Calculated properties

* Bi3SeCl7 (P3m1): vdW-DF-cx total magnetic moment per atom 0.00 μB/atom
* Ba2ZnSb2 (Ibam): r2SCAN+rVV10 elongation of the Wulff shape 1.15, Wulff shape flatness 1.22, fractional area of the dominant set of symmetry-equivalent faces on the Wulff polyhedron 31 %, area-weighted mean surface energy from the Wulff construction 0.55 J/m2, energy of formation for a particle 5 nanometres in size -0.914 eV/atom, sphericity of the Wulff shape 0.903
* Cu2GaAlTe4 (I-4): HSE06 hybrid DFT calculated E_g^dir 1.70 eV [experiment: Cu2GaAlTe4 (alloy, I-42d): band gap = 1.65 eV (film, optical absorption)]
* Hf4ZrN4 (I4/m): r2SCAN+rVV10 bulk elastic modulus 243 GPa
* Bi2Sn3Se6 (R-3m): r2SCAN+rVV10 mass density 6.74 g/cc, formation energy ΔE_cp relative to the most competing phases 21 meV per atom, cohesive energy 3.30 eV/atom [experiment: Bi2Sn3Se6 (cubic, Fm-3m): density = 6.5578 g/cm³ (calculated from X-ray cell)]
* Bi3InTe4 (R-3m): r2SCAN+rVV10 mean atomic volume 33.5 Å³/atom
* BaPt5Si12 (C2/m): r2SCAN, with faces that a learned potential relaxed and DFT didn't energy of formation of a 5 nm nanocrystal based on surface slabs optimised with an ML potential instead of DFT -0.315 eV/atom
* Ba3Y4O9 (R3): HSE06 hybrid DFT mean atomic volume 16.9 Å³/atom
* Cd2Sn2SbAs3 (C2), start: HSE06: G₀W₀@HSE06 lowest direct HSE06+G0W0 bandgap 0.18 eV, difference between the lowest direct and fundamental band gaps (E_dir − E_g) from G₀W₀ on top of HSE06 0.00 eV
* CeAu2Al2 (P4/nmm): r2SCAN meta-GGA bulk elastic modulus 101 GPa
* GaAlN2 (P3m1), (10-10) surface, atoms: as cut: r2SCAN+rVV10 (remark: from the mean of two faces 0.6 eV apart) semi-local DFT ionization potential (IP) 5.84 eV, semi-local DFT electron affinity (EA) 2.45 eV
* Cu3Mn4ThO12 (Im-3), (110) surface: r2SCAN meta-GGA E_surf 1.35 J/m2
* Ba2Sc2O5 (Pbam), (010)-oriented surface: r2SCAN meta-GGA (remark: with the H2O and NH3 split) H2O adsorption energy minus NH3 adsorption energy on a metal/metalloid cation -0.98 eV
* Mg5Rh2 (P63/mmc): revTPSS total magnetic moment per atom 0.00 μB/atom
* M'-DyTaO4, (11-1)-oriented surface: r2SCAN meta-GGA E_surf 0.99 J/m2
* FeCo6 (I4/mmm): r2SCAN meta-GGA formation enthalpy -0.06 eV/atom
* Cu2CdSiSe2S2 (C2): r2SCAN meta-GGA mean atomic volume 20.7 Å³/atom
* CdP2 (Pna21): HSE06 with spin-orbit coupling where it matters, at 300 K hole density-of-states effective mass (HSE06) 1.06 m_0
* YCu5Sn (Pnma): DFT (PBEsol) mass density 8.36 g/cc, formation energy ΔE_cp relative to the most competing phases 4 meV per atom, N(E_F) 0.24 per eV per atom
* Mg4NiCu (P6222), compare: mixture: RPBE against the same mixture relaxed again E_RPBE(compound) − E_RPBE(competing-phase mixture) -2 meV per atom
* MgZrAl2 (P4/mmm), (212)-oriented surface: r2SCAN meta-GGA workfunction 3.93 eV
* Ta3S4 (P6_3/m): r2SCAN meta-GGA surface energy of the most stable facet and termination 0.34 J/m2, WF of the most easily formed facet in its most stable termination 4.79 eV
* Y3Ni6Cu2 (Im-3m): r2SCAN meta-GGA area-weighted mean surface energy from the Wulff construction 1.585 J/m2, Wulff shape flatness 1, elongation of the Wulff shape 1, sphericity of the Wulff shape 0.94, energy of formation for a particle 5 nanometres in size -0.129 eV/atom
* NiAs-type CuSn (P6_3/mmc): r2SCAN+rVV10 (remark: with most of the surface rearranged) elongation of the Wulff shape 1.15, Wulff shape flatness 1, area-weighted mean surface energy from the Wulff construction 1.005 J/m2, energy of formation for a particle 5 nanometres in size 0.129 eV/atom, sphericity of the Wulff shape 0.95